BaTiO3 (P21/m) by PET-OMAD-S (machine-learned potential) -> volume 18.9 Å³ per atom [lab value: BaTiO3 (R3m): volume = 12.84 Å³/atom (diffraction)]
AmSb (R$\bar{3}$m) by PBEsol -> net magnetic moment 0.00 μB per atom
W$_3$ZrS$_6$Te$_2$ (Imm2) by r2SCAN+D3(BJ) -> lattice constant a 3.338 Å, lattice constant b 25.92 Å, lattice constant c 5.807 Å, density 7.208 g/cm³, mean distance to the nearest neighbour 2.478 Å, shortest distance from Te to its first shell of neighbours 2.728 Å
Pb$_2$CdCl$_6$ (P$\bar{3}$1m) by HSE06 -> calculated band gap 4.06 eV
RuF2I2 (Cmmm) by HSE06 -> net magnetic moment 0.00 μB per atom
ordered LaP$_{0.5}$As$_{0.5}$ (P4/mmm) by MACE-MPA-0 (machine-learned potential) (remark: without LO-TO splitting) -> highest zone-center phonon frequency 178 cm⁻¹
La$_2$Si$_2$O$_7$ (C2/m) by MACE-MPA-0 (machine-learned potential) -> shear modulus (Hill average) 28.58 GPa, Young's modulus (Hill average) 79.02 GPa, Poisson's ratio (Hill average) 0.383, longitudinal speed of sound in a polycrystal 5.782 km/s, transverse speed of sound in a polycrystal 2.520 km/s, elastic Debye temperature 343.9 K
GdAu$_2$Pb (Fm$\bar{3}$m) by r2SCAN+SOC -> density of states within about 0.2 eV of the Fermi level 0.393 states/eV per atom, largest spin moment on one atom 6.793 μB, largest orbital moment on one atom, in size 0.005 μB
TaGe2 (P6222) by PET-OMat-S (machine-learned potential) -> volume 16.5 Å³ per atom [lab value: volume = 15.79 Å³/atom (diffraction)]
Ru$_2$AgCu$_5$ (P3m1) by LDA (remark: doubtful: the average over energy may be far from the value at the Fermi level itself, and can even change the other way) -> density of states within about 0.2 eV of the Fermi level 0.818 states/eV per atom
COTe (R3m) by r2SCAN+D3(BJ) -> hole mass (harmonic mean over directions) 1.518 m_e
Co$_5$Al (P$\bar{6}$2m) by r²SCAN -> net magnetic moment 1.40 μB per atom
Ba2GaSnAs (P21/m) by HSE06 -> calculated band gap 0.29 eV
C$_{10}$H$_{16}$N$_2$O$_2$ (P$\bar{1}$), under 1 GPa pressure by rVV10 -> calculated band gap 2.98 eV
MoFe$_5$ (P$\bar{6}$2m) by r²SCAN (remark: doubtful) -> net magnetic moment 1.61 μB per atom
VWTa2Se8 (P3m1, #156), on the lattice of Ta2WVS8 by PBEsol+DMFT -> calculated band gap 0.00 eV
ordered Sn$_{0.5}$Ge$_{0.5}$Si$_2$N$_4$ (I$\bar{4}$) by HSE06 -> volume 10.6 Å³ per atom
InF (Fm-3m) by LDA -> volume 18.8 Å³ per atom
SrBi$_2$O$_6$ (P$\bar{3}$1m), ε = +3% along [11$\bar{2}$0], all other strain components zero by HSE06 -> calculated smallest direct gap 2.583 eV, median energy of the optical transitions 8.323 eV
PtPd3Ni4 (I4/mmm), -1.5% biaxial strain in the (001) plane by PBEsol -> lattice constant a 3.714 Å, lattice constant c 14.52 Å, density 12.42 g/cm³, mean distance to the nearest neighbour 2.595 Å, shortest distance from Pd to its first shell of neighbours 2.594 Å, longest distance from Pd to its first shell of neighbours 2.626 Å
Ru$_2$RhNiAl$_4$ (P4mm) by HISS+SOC -> volume 12.7 Å³ per atom
Na$_2$ScBiSe$_2$S$_2$ (P2/m), +0.5% (001) biaxial strain by LC-ωPBE -> calculated band gap 6.70 eV
Ir2Cu2Al3 (I4mm) by PET-OMat-S (machine-learned potential) -> formation energy -0.53 eV per atom
Co5GaC2 (Immm), +1% biaxial strain in the (001) plane, other dimensions held by PBEsol+DMFT -> largest lasting moment of a d shell in the paramagnet 0.491 μB, largest instantaneous moment of a d shell 1.528 μB, mass enhancement of the quasiparticles 1.565
SmAsSe (P4/nmm), -2.4% (001) biaxial strain by PBEsol -> net magnetic moment 1.70 μB per atom
LiNbIrAl (F-43m) by HSE12 -> calculated band gap 0.88 eV
WGeSi$_2$O$_8$ (P3) by PBEsol -> volume 18.0 Å³ per atom
monoclinic Ti2ReS3Se3 (No. 8) by HSEsol -> density of states within about 0.2 eV of the Fermi level 0.108 states/eV per atom
Sn3Si2GeN8 (Cm) by r2SCAN+D3(BJ) -> lowest optical phonon at the zone centre (negative if imaginary) 105.6 cm⁻¹, mean electronic relative permittivity 6.275, long-wavelength refractive index (mean over directions) 2.505
Mo2Nb2CN (P3m1) by MACE-MPA-0 (machine-learned potential) -> elastic constant C44 58.09 GPa, Poisson's ratio (Hill average) 0.361, longitudinal speed of sound in a polycrystal 6.709 km/s, transverse speed of sound in a polycrystal 3.128 km/s, elastic Debye temperature 444.3 K
Pt6Co5Si (Cmmm) by PET-OMat-S (machine-learned potential) -> formation energy -0.17 eV per atom
Nb$_4$SiC$_2$P (P$\bar{6}$m2) by PET-OMat-S (machine-learned potential) -> volume 14.0 Å³ per atom